First-principles data

We ran B3LYP on filled skutterudite Fe4CeP12 and found that its magnetic moment per atom is 0.00 μ_B/atom. We ran HLE17 on monoclinic InKS2 (C2/c) (on the r2SCAN+rVV10 structure) and found that its theoretical direct band gap is 2.81 eV. We ran B3LYP on CaSiN2 (Pbca) and found that its mean atomic volume is 12.3 Å^3/atom. As measured, CaSiN2 (Pbca) has a volume of 12.11 Å³/atom (150 K, diffraction). We ran PET-OMat, harmonic, on a structure that the potential relaxed and DFT didn't on α-caesium chloride (Pm-3m) (remark: without LO-TO splitting) and found that its highest-frequency Γ mode without LO–TO splitting is 74 cm-1. Experimentally, CsCl (Pm-3m) has a highest zone-centre phonon of 101 cm⁻¹ (film, far-infrared transmission).